Calculated properties

1. Al2FeSc6 [P-62m, no. 189]: SOGGA average volume per atom 20.1 A^3/atom
2. Na3PSe4 [Pmn2_1, no. 31]: r²SCAN average volume per atom 29.8 A^3/atom
3. AuK2 [P6/mmm, no. 191]: AM05 average volume per atom 31.3 A^3/atom
4. Cu2BeSiSe4 [Amm2, no. 38]: BEEF-vdW average volume per atom 20.7 A^3/atom
5. C4HP5 [P2_1/c, no. 14]: r2SCAN+D3(BJ) average volume per atom 17.8 A^3/atom
6. NiPt2La [P4/mmm, no. 123]: r²SCAN average volume per atom 17.7 A^3/atom
7. rhodochrosite (MnCO3) [R-3c], +1% uniaxial strain along [0001]: MACE-MPA-0 (machine-learned potential) average volume per atom 11.0 A^3/atom; vs lab value: unstrained MnCO3 (R-3c): volume = 10.29 Å³/atom (295 K, diffraction)
8. Mo2S3 [P2_1/m, no. 11]: GGA-PBEsol average volume per atom 15.9 A^3/atom; vs lab value: volume = 16.48 Å³/atom (diffraction)
9. B5AlN4P2 [R3, no. 146], (0001) biaxial strain, ε = -0.5%: GFN1-xTB (tight binding) average volume per atom 9.1 A^3/atom
10. Zn2Pd5Mg [I4/mmm, no. 139]: PET-MAD-S 1.6 (machine-learned potential) average volume per atom 14.6 A^3/atom
11. Pb2CdZnSe4 [Pm], at 1 GPa: r²SCAN average volume per atom 30.4 A^3/atom
12. TiY3O [Pm-3m, no. 221]: SevenNet-l3i5 (machine-learned potential) average volume per atom 21.0 A^3/atom
13. CrB-type ScSi [Cmcm], at 2 GPa: vdW-DF average volume per atom 18.4 A^3/atom
14. Zr5FeZn4 [P4/mmm]: SevenNet-l3i5 (machine-learned potential) (remark: doubtful: it relaxed to a cell whose proportions differ from the given one's by over 8%) average volume per atom 18.2 A^3/atom
15. AuPdCo6In4 [P3m1]: GGA-PBEsol average volume per atom 14.5 A^3/atom
16. Ga4BN4As [R3m, no. 160], pressure: 1 GPa: GGA-PBEsol average volume per atom 12.2 A^3/atom
17. Mo2CdCaO8 [I-4, no. 82]: r²SCAN average volume per atom 12.7 A^3/atom
18. In4Ga8AsPSb10 [Cm, no. 8]: r²SCAN average volume per atom 29.7 A^3/atom
19. Sn4AuCo2 [R-3m, no. 166], pressure: 2.5 GPa: GGA-PBEsol average volume per atom 18.6 A^3/atom
20. ZnSc2LuN [P4/mmm, no. 123]: HSE average volume per atom 18.0 A^3/atom
21. Pd2Pt5Mg [I4/mmm, no. 139]: SOGGA11 average volume per atom 15.1 A^3/atom
22. Au2BaSiS3Se [C2, no. 5], C2 site ordering, fraction of unlike pairs = 50%: GGA-PBEsol average volume per atom 24.3 A^3/atom
23. C21H12OSe2 [P2/c]: BEEF-vdW (remark: doubtful: the cells may differ in a second way, such as a distortion that only some of them made, so their differences needn't come from the stated change) average volume per atom 12.2 A^3/atom
24. CSe2 [P4_2/mnm, no. 136], pressure: 0.5 GPa: HSE06+D3 average volume per atom 31.4 A^3/atom